H1 I1 V1 (P6$_3$/mmc, No. 194), at 2 GPa by DFT-PBE => unit-cell parameter a 4.718 Å, cell length c 7.029 Å, ρ$_{calc}$ 4.384 g/cc, mean nearest-neighbor separation 2.079 Å, smallest first-neighbour distance of vanadium 1.757 Å, maximum distance from V to its first-shell neighbors 1.757 Å
Ca2 O3 Zn1 (P$\bar{6}$m2, No. 187) by rigid-ion Morse (force field) => wavenumber of the lowest-lying optical phonon at the Brillouin zone centre (negative if imaginary) -88.54 1/cm
CuO (Fm-3m) by DFT (LDA) => mean atomic volume 8.9 Å^3/atom [measured: CuO (C2/c): volume 10.13 Å³/atom (diffraction)]
Ge1 Mg1 O6 Sc2 (P2$_1$/c, No. 14) by DFT-HSE06 => theoretical E$_g$ (direct) 6.353 eV
ordered AsGa$_{0.5}$Al$_{0.5}$N$_2$ (P3m1, No. 156) by DFT-r2SCAN (remark: doubtful: the gap is so narrow that the bands may be inverted) => harmonic mean of the directional hole effective masses 1.208 m0
Hg1 Ni1 Si4 (P4/mmm, No. 123), at 6 GPa by PBE+SOC => density of states N(E) averaged over approximately E$_F$ ± 0.2 eV 0.434 states/eV per atom
Mo1 S1 Se1 (P6$_3$mc, No. 186) by DFT-HSE06 => theoretical E$_g$ 1.18 eV [measured: Mo1 S1 Se1 (P3m1): optical gap 1.68 eV (film, 1 layer, photoluminescence)]
AgI (silver iodide) (F$\bar{4}$3m, No. 216), biaxial ε$_∥$ = +1.5%, (001) plane by DFT-PBE => wavenumber of the lowest-lying optical phonon at the Brillouin zone centre (negative if imaginary) 85.54 1/cm, mean electronic dielectric constant ε$_∞$ 5.101, long-wavelength refractive index n$_∞$ averaged over polarisation directions 2.258 [measured: unstrained AgI (sphalerite, F-43m): refractive index 2.22 (at 589 nm); unstrained AgI (zincblende, F-43m): electronic permittivity 4.9]
Mn2 Te4 Zn1 (Fd$\bar{3}$m, No. 227), biaxial ε$_∥$ = -1.5%, (111) plane by DFT-PBE => total magnetic moment per atom 1.11 Bohr magnetons per atom
Cu1 F4 In1 (C2/m, No. 12), biaxial ε$_∥$ = -0.8%, (001) plane by DFT-PBEsol (remark: doubtful) => wavenumber of the lowest-lying optical phonon at the Brillouin zone centre (negative if imaginary) 20.48 1/cm
CuAlS$_2$ (copper aluminum disulfide) (I$\bar{4}$2d, No. 122), using the CuAlSe$_2$ cell parameters by DFT-PBE => wavenumber of the lowest-lying optical phonon at the Brillouin zone centre (negative if imaginary) 34.58 1/cm
Fe1 La1 Si1 (P4/nmm, No. 129), uniaxial [110] strain of +0.5% by DFT-PBEsol (remark: without LO-TO splitting) => top zone-centre optical mode 387 1/cm
Mo$_3$P (trimolybdenum phosphide) (I$\bar{4}$2m, No. 121) by PET-OMat-S (machine-learned potential) => formation energy -0.34 eV atom⁻¹
Cs$_2$AgSbI$_6$ (cesium silver antimony iodide) (P4/mmm, No. 123), uniaxial [110] strain of -1.5% by PBE+D3 => energy difference ΔE with respect to the unstrained lattice 0.767 meV atom⁻¹, uniaxial stress (tension positive) -0.378 GPa
As1 In3 P2 (P3m1, No. 156), biaxial ε$_∥$ = -1.5%, (0001) plane by DFT-HSE06 => theoretical E$_g$ (direct) 1.014 eV
InBN2 (P-4m2) by PET-OMat-S+D3(BJ) (machine-learned potential) => elastic modulus C$_{44}$ 116.3 GPa, Voigt-Reuss-Hill Poisson ratio ν$_{VRH}$ 0.276, longitudinal sound speed in the polycrystalline material 7.442 km s⁻¹, transverse acoustic velocity v$_T$ in polycrystalline form 4.136 km s⁻¹, Debye temperature from elastic constants 636.5 K
NaLiH2 (P4/mmm), +2% biaxial strain in the (001) plane by DFT-PBE => theoretical E$_g$ 3.64 eV
ScTaO$_4$ (scandium tantalate) (P$\bar{4}$m2, No. 115) by DFT-r2SCAN => harmonic mean of the directional hole effective masses 1.269 m0
Cu1 In5 Se8 (F$\bar{4}$3m, No. 216) by PET-OMAD-S (machine-learned potential) => mean atomic volume 25.0 Å^3/atom
Co1 F6 Mg1 Na2 (P4/mmm, No. 123) by PBE+U => largest local spin magnetic moment μ$_{spin}$ 2.750 Bohr magnetons
Hg1 Sb1 Te2 (P$\bar{6}$m2, No. 187) by DFT-PBE => mean atomic volume 38.2 Å^3/atom
SnGe2O6 (P1), P1 order with 67% unlike pairs by MACE-MPA-0 (machine-learned potential) => mean atomic volume 15.7 Å^3/atom
YScAl2O6 (P-3m1), on the lattice of YLuAl2O6 by mBJ => theoretical E$_g$ (direct) 5.463 eV
Se2 Sn1 Sr1 (R$\bar{3}$m, No. 166) by PET-MAD-S 1.6 (machine-learned potential) => mean atomic volume 29.4 Å^3/atom